Ni2TiAl (space group Fm-3m)
functional: isotropic Eliashberg theory in r2SCAN
r2SCAN superconducting transition temperature from isotropic Eliashberg theory: 2.8 K

Ga4SnSb2Te (space group #121)
functional: r²SCAN
density: 5.43 g/cm^3
energy above the convex hull of competing phases: 18 meV atom⁻¹
cohesion energy: 2.96 eV/atom

Ag2HgGeTe3S (space group #8)
functional: r2SCANh
E_f: -0.19 eV/atom

CaCd2Sb2 (space group #164)
functional: r²SCAN
V/N: 28.9 Å3/atom
experiment: volume = 28.44 Å³/atom (diffraction)

Ca6TiO8 (space group #225), (100) face
functional: r²SCAN
surface energy γ: 0.74 J m-2

Cu3HgI3 (space group C2/m)
functional: DD-r2SCANH with spin-orbit coupling
Eg^dir − Eg (DD-r2SCANH): 0.09 eV

CrZrSbO6 (space group #102)
functional: r2SCAN+U, with HSE06's ε∞
highest optical phonon frequency for q → 0 including the nonanalytic term: 793 cm-1

dolomite-type barium titanium borate
functional: HSE06
V/N: 12.1 Å3/atom
experiment: volume = 11.92 Å³/atom (diffraction)

Ga2AlTe3 (space group C2/m)
functional: r²SCAN
net magnetization: 0.00 μB/atom

Ca4S3 (space group #166), (0001) face
functional: r2SCAN+rVV10
surface energy γ: 0.80 J m-2

BeAl2SiN4 (space group #121)
functional: Boltzmann equation in r2SCAN
off-diagonal share of the lattice thermal conductivity at room temperature from r2SCAN Boltzmann transport: 0.29 %
max-to-min anisotropy ratio of the phonon thermal conductivity at room temperature from r²SCAN BTE calculations: 1.16
smallest principal value of the lattice thermal conductivity tensor at room temperature from the Boltzmann transport equation with r²SCAN: 101.99 W m⁻¹ K⁻¹
mean fractional phonon linewidth at room temperature from r²SCAN Boltzmann transport calculations: 0.24 %
lattice thermal conductivity (κxx + κyy + κzz)/3 at room temperature in r2SCAN: 107.5 W m⁻¹ K⁻¹

strontium digermanide (space group #164), (10-11) face
functional: r²SCAN
WF: 3.39 eV

CsNa2P (space group Pmmn)
functional: r²SCAN
a-axis lattice thermal conductivity at room temperature (r2SCAN, phonon BTE): 1.58 W m⁻¹ K⁻¹
lattice thermal cond. κ_latt ∥ b (T = 300 K, r2SCAN, Boltzmann eq.): 1.08 W m⁻¹ K⁻¹
c-axis lattice thermal conductivity at room temperature from the Boltzmann transport equation with r2SCAN: 0.70 W m⁻¹ K⁻¹
phonon mean free path at which the normalized cumulative κL reaches 0.5 (BTE with r2SCAN, T = 300 K): 13.5 nm
average LTC at room temperature excluding isotope scattering, from r2SCAN Boltzmann transport calculations: 1.12 W m⁻¹ K⁻¹
r2SCAN BTE 4ph share of heat-carrying phonon scattering at room temperature: 13.0 %

Cd3Te2S (space group #156)
functional: r²SCAN
E_f: -0.61 eV/atom

BiAsS3 (space group #14)
functional: HSE06+D3
calculated electronic band gap: 1.90 eV

Na8BeAl4Si7O24Cl2 (space group P-4)
functional: r²SCAN
modulus of elasticity in shear: 32 GPa
E-modulus: 81 GPa